Crystal & Space group & Case & Functional & Remark & Result & observed \\
\hline
Y4MnO7 & C2/m & - & PBE+U & - & maximum spin magnetic moment on a single atom 4.470 μB & - \\
MnLiF$_3$ & R-3c & - & r²SCAN & not the ground state & maximum spin magnetic moment on a single atom 4.312 μB & - \\
CoCl2 & - & sheet, +3.6% biaxial strain in its plane & DFT-LDA & - & maximum spin magnetic moment on a single atom 2.412 μB; strain energy per atom 15.74 meV per atom; mean normal membrane stress (tension positive) 1.877 N/m & - \\
VPdNaF$_6$ & P31c & - & PBE+U & - & maximum spin magnetic moment on a single atom 1.850 μB & - \\
MnAgLiF$_4$ & P4$_1$22 & - & r²SCAN & - & maximum spin magnetic moment on a single atom 4.610 μB & - \\
Fe$_2$RbCs$_2$F$_9$ & P6$_3$/mmc & - & PBE+U & - & maximum spin magnetic moment on a single atom 4.390 μB & - \\
MnYbO$_2$ & R-3m & - & GGA-PBE & not the ground state; 4f moments left out & maximum spin magnetic moment on a single atom 4.437 μB & - \\
copper(II) chloride & - & 2D form, uniaxial strain ε$_{yy}$ = -1.5%, y in-plane and ⊥ shortest lattice vector & r²SCAN & - & maximum spin magnetic moment on a single atom 0.545 μB & - \\
BaSr2Cr2O7 & I4/mmm & - & PBE+U & - & maximum spin magnetic moment on a single atom 2.270 μB & - \\
cobalt metastannate & R-3 & - & GGA-PBE & - & maximum spin magnetic moment on a single atom 2.568 μB & - \\
Co$_7$Cr$_6$Y$_3$C$_2$ & P6/mmm & - & GGA-PBE & - & maximum spin magnetic moment on a single atom 1.320 μB & - \\
FeCuSe$_2$O$_8$ & C2/m & - & PBE+U & - & maximum spin magnetic moment on a single atom 3.780 μB & - \\
EuCd$_{2}$As$_{2}$ (europium cadmium arsenide) & P$\bar{3}$m1, no. 164 & - & GGA-PBE & - & maximum spin magnetic moment on a single atom 6.599 μB & - \\
Ag$_5$Sb$_2$Ni$_3$O$_{10}$ & P-1 & - & PBE+U & - & maximum spin magnetic moment on a single atom 1.780 μB & - \\
Ga$_3$GdO$_6$ & Cm & at the lattice parameters of InGa$_3$O$_6$ & GGA-PBE & - & maximum spin magnetic moment on a single atom 6.667 μB & - \\
CoTa2O6 & P42/mnm & -0.75% uniaxial strain along [100] & RPBE & - & maximum spin magnetic moment on a single atom 2.588 μB & - \\
CoCdF$_4$ & Cmmm & shear strain of +4.5% between the [001] and [100] directions & GGA-PBEsol & - & maximum spin magnetic moment on a single atom 2.616 μB; strain energy per atom 3.097 meV per atom; tangential stress 1.621 GPa & - \\
MnKCsF$_4$ & P4/mmm & - & r²SCAN & - & maximum spin magnetic moment on a single atom 4.600 μB & - \\
MnCdTe$_2$ & Cm & ε = +3% along [100], all other strain components zero & GGA-PBEsol & - & maximum spin magnetic moment on a single atom 4.050 μB; applied uniaxial stress (σ > 0 for tension) 1.755 GPa & - \\
Fe$_{12}$ScB$_6$ & R-3m & - & GGA-PBE & - & maximum spin magnetic moment on a single atom 2.130 μB & - \\
Ni$_2$BaP$_2$O$_8$ & R-3 & (10-10) biaxial strain, ε = +0.5% & vdW-DF-cx & - & maximum spin magnetic moment on a single atom 1.547 μB & unstrained Ni2BaP2O8 (R-3): ordered moment 2 μB (for Ni, 4.2 K, neutron diffraction) \\
Zr$_3$CoO$_4$F$_6$ & Fm-3m & - & r²SCAN & - & maximum spin magnetic moment on a single atom 2.760 μB & - \\
manganese metagermanate ilmenite & - & (0001) biaxial strain, ε = +2.4% & r²SCAN+rVV10 & - & maximum spin magnetic moment on a single atom 4.509 μB & unstrained MnGeO3 (R-3): ordered moment 4.6 μB (for Mn, 4.2 K, time-of-flight neutron powder diffraction) \\
ScFeO$_3$ & R32 & external pressure of 4 GPa & GGA-PBEsol & - & maximum spin magnetic moment on a single atom 3.412 μB & ScFeO3 (R3c) at ambient pressure: ordered moment 3.71 μB (for Fe, roughly, at 5 K) \\